Simulation summary

Formula, Space group, System, Theory, Result, experiment
cesium cadmium chloride (CsCdCl3), No. 166, -, B3LYP, theoretical band gap 4.77 eV, CsCdCl3 (P63/mmc): optical gap = 4.75 eV (optical absorption)
Ti2SiGeO8, Imm2, -2% biaxial strain in the (001) plane, rigid-ion Morse (force field), "energy relative to the unstrained cell 11.20 meV/atom; mean in-plane stress, positive in tension -9.673 GPa", -
Pb3GeSSe2Te, -, "isolated sheet, +1.5% uniaxial strain along the shortest lattice vector, other dimensions fixed", DFT-PBEsol, hole mass (harmonic mean over directions) 0.297 m_e, -
HfAl, No. 187, uniaxial strain ∥ [1-100]: +2%, PET-OMat-S (machine-learned potential), volume 19.8 Å³/atom, -
InAl2As3, No. 156, -, DFT-PBEsol, volume 24.6 Å³/atom, -
ordered GaP0.25As0.75, No. 160, "-4.5% uniaxial deformation along [0001], cell otherwise fixed", GFN1-xTB (tight binding), "energy relative to the unstrained cell 18.01 meV/atom; uniaxial stress, positive in tension -5.675 GPa", -
Sc3GaC, No. 221, with the lattice vectors of Sc3SnC, RPBE, shear modulus (Hill average) 75.79 GPa; Young's modulus (Hill average) 173.4 GPa; elastic constant C11 186.9 GPa; elastic constant C12 28.31 GPa; elastic constant C44 73.53 GPa; Poisson's ratio (Hill average) 0.144, -
GaAlO3, R32, +2% biaxial strain in the (0001) plane, DFT-PBEsol, "energy relative to the unstrained cell 10.80 meV/atom; mean in-plane stress, positive in tension 9.550 GPa", -
Au3CuSn4, Pmma, -, DFT-PBE, density of states within about 0.4 eV of the Fermi level 0.364 states/eV per atom, -
Nb6AlSb, No. 200, with the lattice vectors of Nb6AlAs, DFT-PBE, density of states within about 0.2 eV of the Fermi level 1.271 states/eV per atom, -
ScNbZr2F6, Amm2, at 1.5 GPa, rVV10, volume 14.1 Å³/atom, -
Pb2ZrTiO6, P4mm, +0.5% uniaxial strain along [110], CHGNet 0.3.0 (machine-learned potential), "energy relative to the unstrained cell 0.111 meV/atom; uniaxial stress, positive in tension 0.523 GPa", -